| Crystal | Symmetry | Case | Method | Remark | Result | expt. |
|---|---|---|---|---|---|---|
| tungsten molybdenum sulfide WMoS$_4$ | - | nanosheet | DFT-PBE | - | lattice parameter a 3.185 Å; length of lattice vector b 5.517 Å; average nearest-neighbour interatomic distance 2.414 Å; vertical distance between the top and bottom atoms 3.135 Å; minimum first-shell distance around S 2.412 Å; maximum distance from S to its first-shell neighbors 2.420 Å | - |
| gallium aluminum oxide Ga$_3$AlO$_6$ | R3 | +1.5% biaxial strain in the (0001) plane | DFT-PBE | - | effective mass of electrons 0.25 m_0 | - |
| barium hafnium tin oxide Ba$_3$Hf$_2$SnO$_9$ | P4/mmm | - | DFT-PBE | doubtful: it includes the strain energy of another functional's geometry | formation enthalpy -2.97 eV atom⁻¹ | - |
| GeO$_8$Si$_3$ | R$\bar{3}$ | +3% biaxial strain in the (0001) plane, other dimensions held | rev-vdW-DF2 | - | calculated minimum vertical band gap 1.815 eV | - |
| ClF$_2$K | R$\bar{3}$m | - | DFT-PBEsol | - | formation enthalpy -1.71 eV atom⁻¹ | - |
| GeO$_2$ | P2$_1$3 | - | HSE06@PBE | - | calculated E$_{gap}$ 5.15 eV | GeO2 (rutile, P42/mnm): band gap = 4.6 eV (single crystal, spectroscopic ellipsometry) |
| BaSrNb4O12 | P2/m | - | DFT-PBEsol | doubtful | effective mass of electrons 3.71 m_0 | - |
| CsKMgSe2 | P-4m2 | - | DFT-PBEsol | - | formation enthalpy -0.84 eV atom⁻¹ | - |
| Br$_4$Cl$_2$LaSc | Pm | -1.5% uniaxial strain along [001] | DFT (r2SCAN) | doubtful: the cell may not be fully relaxed | effective mass of electrons 2.25 m_0 | - |
| HfZrO4 | P21/m | +2.25% shear strain between [100] and [010] | DFT-PBE | - | average nearest-neighbour interatomic distance 2.066 Å; minimum first-shell distance around O 2.055 Å; maximum distance from O to its first-shell neighbors 2.084 Å | - |
| ruthenium niobium oxide RuNbO$_4$ | I$\bar{4}$m2 | - | RPBE | doubtful: it includes the strain energy of another functional's geometry | formation enthalpy -1.56 eV atom⁻¹ | - |
| As$_2$In$_5$P$_3$ | R3m | - | DFT-PBEsol | - | lattice parameter a 4.217 Å; c-axis length 51.62 Å; ρ$_{calc}$ 5.118 g/cc; average nearest-neighbour interatomic distance 2.564 Å | - |
| Al$_4$B$_3$P$_7$ | Cm | - | PET-OMAD-S+D3(BJ) (machine-learned potential) | - | V/N 15.8 Å³ per atom | - |
| Ba2SrO3 | P-3m1 | at 3 GPa | DFT-PBE | - | static dielectric constant ε$_0$ 33.7 | - |
| Sc2InAl2N5 | Immm | +3% uniaxial strain along [100] | PET-OMat-S (machine-learned potential) | - | energy relative to the unstrained structure 10.74 meV per atom; uniaxial stress (+ tensile, − compressive) 10.39 GPa | - |
| hafnium titanium vanadium nitride HfTiVN$_3$ | P3m1 | - | PET-OMAD-S (machine-learned potential) | - | frequency of the lowest Γ-point optical mode (negative values denote imaginary frequencies) 129.2 cm-1 | - |